Simulation summary

## AlGeY in P-6m2
r2SCAN results
bulk resistivity at room temperature: 39.5 micro-ohm cm

## AlTaTiW in P4mm
r2SCAN results
bulk resistivity at room temperature: 49.3 micro-ohm cm

## Ga2NSc4 in I4/mmm, using the Y4Ga2N cell parameters
PBEsol results
remark: doubtful
bulk resistivity at room temperature: 616.4 micro-ohm cm

## LaNi in Cmcm
r2SCAN results
bulk resistivity at room temperature: 42.6 micro-ohm cm

## InLaMgZn2 in I-4m2
PBEsol results
bulk resistivity at room temperature: 25.8 micro-ohm cm

## GeHf2 in I4/mcm
r2SCAN results
bulk resistivity at room temperature: 23.2 micro-ohm cm
measured: resistivity = 40 μΩ cm (polycrystal, 293 K, four-probe)

## TaNb in P21/m
PBEsol results
bulk resistivity at room temperature: 18.4 micro-ohm cm
measured: Nb0.5Ta0.5 (alloy, Im-3m): resistivity = 16.66 μΩ cm (300 K, drawn wire)

## Hf3Zr in Pm-3m
r2SCAN results
bulk resistivity at room temperature: 34.8 micro-ohm cm